Al3P2As (space group Imm2) was studied in r2SCAN+D3(BJ), where its mean atomic volume equals 21.1 Å^3/atom.
Within PBE, SnGeSi2O8 (space group C2) ((010) in-plane biaxial strain of -1%) is found to have a mean atomic volume of 16.0 Å^3/atom.
Cs2RbF3 (space group I4/mmm) ((110) in-plane biaxial strain of -1.2%) was studied in MACE-MPA-0 (machine-learned potential), where its mean atomic volume equals 26.3 Å^3/atom.
Na6CTe (space group P-6m2) was studied in PET-MAD-S 1.6 (machine-learned potential), where its mean atomic volume equals 25.0 Å^3/atom.
Experiment gives CuSbS2 (Pnma) a volume of 20.70 Å³/atom (diffraction). copper antimony disulfide (space group R3m) was studied in PBE, where its mean atomic volume equals 22.5 Å^3/atom.
As measured, PbTiO3 (P4mm) has a volume of 12.62 Å³/atom (298 K, diffraction). PTO (space group I4/mcm) was studied in MACE-MPA-0 (machine-learned potential), where its mean atomic volume equals 12.6 Å^3/atom.
SiMo4Ge7 (space group Pm) ((001) in-plane biaxial strain of -0.5%) was studied in PBE, where its mean atomic volume equals 15.7 Å^3/atom.
ZrTi5N6 (space group C2/m) (+2.4% uniaxial strain along [100]) was studied in PET-OMat-S (machine-learned potential), where its mean atomic volume equals 10.2 Å^3/atom.
Li2PtC2 (space group P-3m1) was studied in r2SCAN, where its mean atomic volume equals 13.3 Å^3/atom.
Within GFN1-xTB (tight binding), WSSe (space group P3m1) (remark: doubtful: it relaxed to a cell whose proportions differ from the given one's by over 8%) is found to have a mean atomic volume of 17.9 Å^3/atom.
Ni3ISn2N (space group R3m) (under uniaxial strain of -1.5% in the [1-100] direction) was studied in MACE-MPA-0 (machine-learned potential), where its mean atomic volume equals 17.3 Å^3/atom.
Experiment gives YH3 (P-3c1) a volume of 9.57 Å³/atom (diffraction). yttrium trihydride (space group Pm-3m) was studied in PBEsol, where its mean atomic volume equals 18.7 Å^3/atom.
Mg2GaVP4 (space group I-4) (+1% biaxial strain in the (100) plane) was studied in PET-OMAD-S (machine-learned potential), where its mean atomic volume equals 22.0 Å^3/atom.
Within PBEsol, layered perovskite Sr2MoO4 (space group I4/mmm) is found to have a mean atomic volume of 13.8 Å^3/atom.
When SnO (Cmc21) is measured, the volume is 19.88 Å³/atom (diffraction). Within MACE-MPA-0+D3(BJ) (machine-learned potential), stannous oxide (space group Cmc21) (remark: doubtful: it relaxed to a cell whose proportions differ from the given one's by over 8%) is found to have a mean atomic volume of 18.1 Å^3/atom.
Experimentally, Ag (P63/mmc) has a volume of 18.04 Å³/atom (diffraction). 4H-elemental silver (space group P63/mmc) (P63/mmc starting geometry) was studied in revPBE, where its mean atomic volume equals 18.4 Å^3/atom.
PbSbO3 (space group Pm-3m) was studied in PBE, where its mean atomic volume equals 15.1 Å^3/atom.
Tb3Mn8Sn4 (space group P63mc) was studied in PBE, where its mean atomic volume equals 18.4 Å^3/atom.
CrNbS4 (space group P-6m2) ((0001) in-plane biaxial strain of +0.5%) was studied in rVV10 (remark: doubtful), where its mean atomic volume equals 18.5 Å^3/atom.
AlB7N8 (space group Imm2) (at 6 GPa) was studied in PBE+D3(BJ), where its mean atomic volume equals 8.4 Å^3/atom.
Within r2SCAN+rVV10, Sn2WMoSe8 (space group Imm2) (under uniaxial strain of -2.4% in the [001] direction) is found to have a mean atomic volume of 22.9 Å^3/atom.
Ga4B2N3As3 (space group Cm) was studied in r2SCAN, where its mean atomic volume equals 14.9 Å^3/atom.
WMoS2Te2 (space group P-6m2) was studied in r2SCAN+rVV10, where its mean atomic volume equals 21.5 Å^3/atom.
Experimentally, ZnS (P63mc) has a volume of 19.81 Å³/atom (diffraction). Within PBEsol, wurtzite zinc sulphide (wurtzite starting geometry) is found to have a mean atomic volume of 19.2 Å^3/atom.
Within PBEsol, tetragonal lithium indium oxide is found to have a mean atomic volume of 10.9 Å^3/atom.
Sn2Ge3SiN8 (space group Cm) (+1.5% biaxial strain in the (001) plane) was studied in r2SCAN, where its mean atomic volume equals 11.0 Å^3/atom.
Within LDA, Al3NPAs (space group P3m1) ((0001) in-plane biaxial strain of -1%) is found to have a mean atomic volume of 16.9 Å^3/atom.
Experimentally, GaTe (C2/m) has a volume of 29.94 Å³/atom (diffraction). Within LDA, gallium(II) telluride (space group R3m) is found to have a mean atomic volume of 28.6 Å^3/atom.
When NiFe (P4/mmm) is measured, the volume is 11.49 Å³/atom (diffraction). L10 NiFe (space group P4/mmm) was studied in r2SCAN, where its mean atomic volume equals 11.2 Å^3/atom.
Within r2SCAN, InGa4P4Sb (space group R3m) (under uniaxial strain of -1% in the [0001] direction) is found to have a mean atomic volume of 22.8 Å^3/atom.
Within r2SCAN, Co2PBr (space group P-6m2) ((0001) in-plane biaxial strain of -1%) is found to have a mean atomic volume of 14.0 Å^3/atom.
Experiment gives unstrained Ca2TiSiO6 (Fm-3m) a volume of 10.17 Å³/atom (diffraction). Ca2TiSiO6 (space group Fm-3m) ((001) in-plane biaxial strain of +3%) was studied in r2SCAN+D3(BJ), where its mean atomic volume equals 10.5 Å^3/atom.